quaternary Heusler CrFeCoGa / optB86b-vdW (remark: doubtful) / net spin moment 0.49 μB/atom [measured: saturation moment per atom = 0.5175 μB (cubic quaternary Heusler, LiMgPdSn type, 8 K, magnetisation isotherm)]
Ti4ZrCu (space group P4/mmm) / r2SCAN+SOC / average volume per atom 17.2 Å^3/atom
orthorhombic Ra₂Be₄AsP₃ (space group Amm2, no. 38) / HSE06 / D_calc 5.706 g cm⁻³ / mean nearest-neighbour distance 2.477 Å / length of lattice vector a 5.388 Å / b 5.386 Å / lattice constant c 13.15 Å / mean bond length at the P site for 4-fold coordination 2.254 Å
monoclinic TiNb₃B₄ (space group Cm, no. 8) / SevenNet-l3i5 (machine-learned potential) / transverse wave speed cT in a polycrystalline solid 4.498 km s⁻¹ / Debye characteristic temperature from elastic data 661.9 K
β-Cr₂N / LDA / density of states within about 0.2 eV of the Fermi energy 1.016 states/eV per atom
rhombohedral NaLuAs₂O₆ (space group R3, no. 146) / r2SCAN+D3(BJ)-ATM / heat of formation -2.00 eV/atom
YZnSi (space group I41md) / LDA / average volume per atom 18.5 Å^3/atom
Sn2PtS4Se2 (space group P3m1) / HSE06+D3(BJ) / bulk modulus 48 GPa